DFT results

Within r²SCAN, Ca4GeS5 [I4, #79] is found to have a cell volume per atom of 22.8 Å3/atom.

Within HSE, NbLuS4 [C2/c, #15] is found to have a calculated direct band gap of 1.147 eV.

Within DD-RSH-CAM+SOC, B2Al2PSb2As [C2, #5] is found to have a calculated direct band gap of 0.730 eV.

Within SevenNet-0 (machine-learned potential), W5AlTa4 [P4/mmm, #123] (biaxial ε∥ = +0.5%, (001) plane) is found to have a strain-induced change in total energy of 0.478 meV atom⁻¹ and an average in-plane stress (tensile positive) of 0.930 GPa.

Within HSE, WCu5 [R32] is found to have a polycrystalline transverse sound velocity of 2.113 km/s and an elastic Debye temperature θD of 303.1 K.

Within N12, ordered Cd0.8Mg0.2S0.2Te0.8 [R3m, #160] is found to have a me* of 0.10 mₑ.

Within HISS, IrTi3Ta2 [R-3m, #166] is found to have a calculated band gap of 0.00 eV.

Cs3FCl2 [P-3m1] was studied in GGA-PBEsol, where its me* equals 0.40 mₑ.

AuPt2 [I4/mmm, #139] (at the lattice parameters of Pt2Pd) was studied in r²SCAN, where its density of states within about 0.2 eV of the Fermi energy equals 1.115 states/eV per atom, its average Fermi velocity equals 4.062 10⁵ m/s, its direction-averaged Drude plasma frequency equals 6.847 eV, its ab-plane unscreened plasma frequency equals 7.078 eV, its Drude plasma energy ħω_p along the c axis equals 6.359 eV and its direction-averaged ρλ equals 6.131 10⁻¹⁶ Ω m².

Experiment gives SnKSb (P63mc) a band gap of 0.54 eV (powder, diffuse reflectance). SnKSb [P3m1, #156] was studied in TM, where its calculated band gap equals 0.45 eV.

RuRb4O4 [C2/m, #12] was studied in GGA-PBEsol (remark: doubtful: the gap is so narrow that the bands may be inverted), where its hole effective mass (harmonic mean over directions) equals 4.976 mₑ.

Within r²SCAN+SOC, ordered Rb2Sr2As0.5P0.5Bi [I4mm, #107] is found to have a calculated band gap of 0.83 eV.

NbY6O12 [R-3, #148] was studied in optB88-vdW, where its density of states within about 0.4 eV of the Fermi energy equals 0.606 states/eV per atom.

Within vdW-DF, Pd3NbMg2 [P4/mmm, #123] (biaxial ε∥ = +2%, (100) plane) (remark: doubtful) is found to have a strain-induced change in total energy of 8.327 meV atom⁻¹.

NbSiP [P4/nmm] (+3% shear strain between [001] and [110]) was studied in HSE (remark: without LO-TO splitting), where its highest phonon wavenumber at q = 0 (without LO–TO splitting) equals 474 cm⁻¹.

Within HSE, Bi2Ba5OSe [P4/mmm, #123] (at the lattice parameters of Ba5Bi2OTe) (remark: without LO-TO splitting) is found to have a highest phonon wavenumber at q = 0 (without LO–TO splitting) of 190 cm⁻¹.